formula & space group & experiment & functional & result \\
\hline
rocksalt ScS & Fm-3m & resistivity = 20 μΩ cm (300 K) & r²SCAN & phonon-limited resistivity at 300 K 32 μΩ cm \\
ZrSnO$_{4}$ & Cmmm & - & r2SCAN+rVV10 & formation energy -2.8 eV/atom \\
CaSiO$_{3}$ & Imma & CaSiO3 (wollastonite, P-1): thermal conductivity = 4.03 W/(m K) (polycrystal, 298 K, average over crystal orientations), thermal conductivity = 2.6 W/(m K) (ceramic) & r²SCAN & lattice thermal conductivity along a at 300 K by the Boltzmann equation in r2SCAN 12.03 W/(m K); lattice thermal conductivity along b at 300 K by the Boltzmann equation in r2SCAN 10.42 W/(m K); lattice thermal conductivity along c at 300 K by the Boltzmann equation in r2SCAN 11.41 W/(m K); free path beyond which half of the heat is carried at 300 K by the Boltzmann equation in r2SCAN 4.7 nm; mean lattice thermal conductivity with one isotope of each element at 300 K by the Boltzmann equation in r2SCAN 11.35 W/(m K); share of the heat-carrying phonons' scattering that is by four-phonon collisions at 300 K by the Boltzmann equation in r2SCAN 11.2 % \\
BaAg$_{2}$SnS$_{4}$ & I222 & band gap = 1.77 eV (orthorhombic, single crystal) & DD-RSH-CAM with spin-orbit coupling & calculated band gap 1.9 eV \\